First-principles data

* CaNi₃Cu₂ (P6/mmm), Fe atom occupying a Ni lattice site (FeNi), 1 out of 18: r2SCAN meta-GGA density of states within about 0.4 eV of the Fermi level 0.793 states/eV per atom, spin polarisation near the Fermi level -34.07 %, net spin moment of the cell 6.893 μB, largest spin moment on one atom 3.083 μB
* Ga₃PAs₂ (C222₁), (110) face, slab thickness = 5.3 Å: HSE06 hybrid DFT (remark: doubtful: the cells may differ in a second way, such as a distortion that only some of them made, so their differences needn't come from the stated change) electron affinity 3.17 eV
* CrPdAs (P-62m), P atom occupying an As lattice site (PAs) (next to 6 Cr and 3 Pd), 11.1% P substitution: PBEsol+DMFT largest lasting moment of a d shell in the paramagnet 3.320 μB, largest instantaneous moment of a d shell 3.598 μB
* TiNiC (P-62m), B substituting for C (next to 3 Ni and 6 Ti), 1 in 9: DFT (PBEsol) substitution energy -0.32 eV
* Mn₂FeSn₃ (Cmmm): r²SCAN+rVV10 density of states within about 0.4 eV of the Fermi level 0.547 states/eV per atom, spin polarisation near the Fermi level -11.18 %, largest spin moment on one atom 3.433 μB
* Fe₃Pt₂Pd (P4/mmm): PET-OMat-S (machine-learned potential) volume 13.1 Å³ per atom
* KLaSSe (R3m), (11-20) surface, 8.6 Å film: r2SCAN meta-GGA surface energy 0.66 J/m²
* Li₃TaO₄ (I-43m), neutral vacancy on the O sublattice (VO) (next to 5 Li and 1 Ta), 32-atom simulation cell: HSE06 hybrid DFT computed widest gap near the Fermi level 3.775 eV, computed gap between filled and empty levels 1.930 eV [lab value: undoped Li3TaO4 (alloy, Fm-3m): band gap = 4.65 eV]
* Mg₂NiAg (Fm-3m), neutral vacancy on the Mg sublattice (VMg), 32-atom simulation cell: r2SCAN meta-GGA mean outward shift of the defect site's first shell of neighbours -0.147 Å, largest shift of a host atom 0.286 Å
* PdTi₂Ge₂ (P4/mbm), Pb atom occupying a Ge lattice site (PbGe), 12.5% Pb substitution: r2SCAN meta-GGA density of states within about 0.4 eV of the Fermi level 0.685 states/eV per atom
* GaNbO₄ (I4₁md), (110) face, slab thickness = 4.6 Å: HSEsol computed band gap 5.01 eV
* Nb₂Co₃Sn (P6₃/mmc), (10-10) face, slab thickness = 8.6 Å: HSE06 hybrid DFT (remark: doubtful: it includes the strain energy of another functional's geometry) surface energy 2.46 J/m²
* Cr₈Co (C2/m): PET-OMat-S (machine-learned potential) volume 11.5 Å³ per atom
* Sc₄Ga₃Ge (Pmm2), Si atom occupying a Ga lattice site (SiGa) (site 1 of 3), 1 out of 12: r2SCAN meta-GGA density of states within about 0.4 eV of the Fermi level 0.649 states/eV per atom
* BIBO (BiB₃O₆): HSE06@PBE computed band gap 5.28 eV [lab value: band gap = 4.55 eV (single crystal)]
* YLu₃Ni₁₆Cd₄ (P-43m): r2SCAN meta-GGA density 10.01 g/cm³, mean distance to the nearest neighbour 2.571 Å, lattice constant a 6.927 Å, mean distance from Y to its 16 nearest neighbours 2.920 Å, mean distance from Lu to its 16 nearest neighbours 2.900 Å
* GaAl₅As₆ (P2): HSE06 hybrid DFT computed widest gap near the Fermi level 2.111 eV, computed gap between filled and empty levels 2.111 eV
* trigonal Li₂ZrF₆, (11-20) face, slab thickness = 7.5 Å: r2SCAN meta-GGA electron affinity 3.13 eV
* Fe5PtPdNi3 (P4mm), (110) surface, 5.5 Å film: HSE06 hybrid DFT (remark: doubtful) spin polarisation near the Fermi level -6.28 %
* CoSi (P2₁/c), (010) face, slab thickness = 8.7 Å: r2SCAN meta-GGA mean distance to the nearest neighbour 2.267 Å, distance between the film's outermost nuclei 7.262 Å, shortest distance between two atoms 2.225 Å
* VSnS₂Se₂ (Pm): DFT-LDA computed band gap 0.00 eV
* BaAgGa3 (I4mm): BEEF-vdW (remark: doubtful: it includes the strain energy of another functional's geometry) energy of formation -0.36 eV per atom
* LaLuO₃ (P6₃/mmc), neutral vacancy on the Lu sublattice (VLu), pure-element reservoirs, 30-atom supercell: MACE-MPA-0 (machine-learned potential) defect formation energy 13.48 eV
* BaMg₂AgGe (I4mm): DFT (PBEsol) density of states within about 0.4 eV of the Fermi level 0.454 states/eV per atom